Formula & Space group & System & observed & Functional & Remark & Result \\
\hline
BaPo & Fm-3m & Sr substituting for Ba, 1 in 16 & - & PET-MAD-S 1.6 (machine-learned potential) & - & substitution energy E_sub 0.36 eV \\
Ca₂Al₃GaB₄O₁₄ & #146 & - & - & r2SCAN meta-GGA & - & formation energy referenced to the R3̄c phases of CaAl₂B₂O₇ and CaGa₂B₂O₇ -0.388 meV/atom \\
molybdenum chromium carbide MoCrC₂ & #164 & neutral V_Cr (site 2 of 2), 32-atom supercell, referenced to the pure elements & - & DFT (PBEsol) & - & E_form 4.92 eV \\
TiPd5Cu2 & I4/mmm & (100) surface, 7.9 Å film & - & r2SCAN meta-GGA & - & calculated band gap 0.00 eV \\
intermetallic WCoPt₂ & #63 & - & - & EAM (force field) & - & atomic volume 14.6 Å³/atom \\
LiNbO3-type MgTiO3 & R3c & Fe substituting for Mg, 1 in 8 & - & r²SCAN+rVV10 & - & net spin magnetisation per cell 4 μ_B; maximum spin magnetic moment on a single atom 3.609 μ_B \\
Ru2IrCo4 & R3m & (11-20) surface, 6.5 Å film & - & optPBE-vdW & - & work function 4.74 eV \\
Ta₄Pt₄Si₃Ge & #6 & - & - & DFT (PBEsol) & - & calculated band gap 0.00 eV \\
barium palladium indium germanide BaPd₂InGe & #129 & (100) slab, 6.7 Å thick layer & - & PET-OMAD-S (machine-learned potential) & - & surface energy 0.74 J m-2 \\
intermetallic La₃Ir(100) & #62 & 3.7 Å thick layer & - & r2SCAN meta-GGA & - & density of states within about 0.2 eV of the Fermi energy 1.538 states/eV per atom \\
MoB & I41/amd & (100) surface, 4.7 Å film & - & HSE06 hybrid DFT & - & density of states within about 0.2 eV of the Fermi energy 0.465 states/eV per atom \\
Sc2TaBC & C2 & - & - & r2SCAN meta-GGA & - & average distance from C to its 6 nearest neighbors 2.285 angstrom; average distance from B to its 6 nearest neighbors 2.350 angstrom \\
Zn₂SnGeAs₄ & #82 & In_Sn, site fraction 1/5 & - & r2SCAN meta-GGA & - & a-axis length 5.761 angstrom; lattice parameter c 11.49 angstrom; average distance from the dopant site to its 4 nearest neighbors 2.612 angstrom; volumetric strain based on volume per atom -0.182 % \\
zirconium tin platinum sulfide ZrSnPtS₆ & #8 & neutral V_Zr, supercell of 36 atoms & - & SCAN+rVV10 & - & net spin magnetisation per cell 0.003 μ_B; maximum spin magnetic moment on a single atom 0.000 μ_B \\
niobium oxide NbO & #221 & Sc_Nb, site fraction 1/12 & - & HSE06 hybrid DFT & - & density of states within about 0.4 eV of the Fermi energy 0.211 states/eV per atom \\
Pb₄SnSe₂Te₃(010) & #44 & 12.6 Å thick layer & - & r²SCAN+rVV10 & - & IP 4.53 eV \\
Ga4Al4N7P & Pm & neutral Ga vacancy (site 4 of 4), 32-atom cell & - & DFT (PBEsol) & doubtful: the moment doesn't fit the electron count, so bands are partly filled on this k-mesh & net spin magnetisation per cell 1.457 μ_B; maximum spin magnetic moment on a single atom 0.486 μ_B \\
potassium copper telluride KCuTe & - & (112̄0) surface slab, around 11 Å in thickness, indices relative to the ordered structure's axes & - & vdW-DF-cx & - & IP 3.99 eV \\
Ga₄Se₃S & #26 & - & - & rVV10 & - & bulk modulus B 32 GPa \\
Mo₂ReS₄Se₂ & #8 & 2D sheet, 2-layer slab & - & r²SCAN+D3(BJ) & - & cleavage energy Ecl 0.45 J m-2 \\
potassium platinum antimonide K₂PtSb₂ & #63 & (100) slab, 13.8 Å thick layer & - & DFT-LDA & - & E_vac − E_CBM 2.20 eV \\
CuAlTe2 & I-42d & - & band gap 2.06 eV (approximate) & HSE06 hybrid DFT & - & calculated max. energy gap near EF 2.274 eV; calculated E_LUMO − E_HOMO 2.274 eV \\
intermetallic Y₄Pd₂Ag & #166 & - & - & PET-OMat-S (machine-learned potential) & - & C44 25.40 GPa; ν_VRH 0.368; aggregate compressional wave velocity VP 3.793 km/s; transverse wave speed cT in a polycrystalline solid 1.734 km/s; ΘD (elastic) 199.1 K \\
HgGa₂Se₂Te₂ & #5 & - & - & r²SCANh & - & calculated band gap 1.54 eV \\
intermetallic Mo₅Ir₄Rh & #123 & W_Mo (site 2 of 3), 20% W doping & - & DFT (PBEsol) & - & density of states within about 0.4 eV of the Fermi energy 0.603 states/eV per atom \\
HgZnSeTe(100) & #31 & 4.3 Å thick layer & - & r2SCAN meta-GGA & - & mean nearest-neighbor separation 2.505 angstrom; geometric slab thickness excluding atomic radii 2.948 angstrom; min. internuclear distance 2.370 angstrom \\
K7TaAs4 & Pmn21 & neutral K vacancy (9-fold site), 24-atom cell & undoped K7TaAs4 (Pmn21): band gap 1.8 eV & HSE06 hybrid DFT & doubtful: the k-mesh, or the interpolation on it, may be too coarse & calculated max. energy gap near EF 1.286 eV \\
intermetallic Ta₃V₄Sn & #123 & neutral v_Sn, supercell of 32 atoms & - & r2SCAN meta-GGA & - & average displacement of first-nearest-neighbor atoms away from the defect site -0.087 angstrom; largest displacement of a host atom 0.200 angstrom \\
GeSb₄Se₄ & #164 & Si_Ge, site fraction 1/4 & - & revPBE0 & - & calculated max. energy gap near EF 0.256 eV; calculated E_LUMO − E_HOMO 0.256 eV \\
CrSeBr & #156 & - & - & rMS-RPBEl & doubtful & effective mass of electrons 0.97 m0 \\
BaTeSe2 & C2/c & neutral Se vacancy, 32-atom cell & - & DFT (PBEsol) & - & calculated max. energy gap near EF 0.360 eV; calculated E_LUMO − E_HOMO 0.360 eV \\
barium zinc phosphide Ba₃Zn₂P₄ & #12 & Ga_Zn, site fraction 1/8 & - & vdW-DF2 & doubtful: it includes the strain energy of another functional's geometry & substitution energy E_sub 0.43 eV \\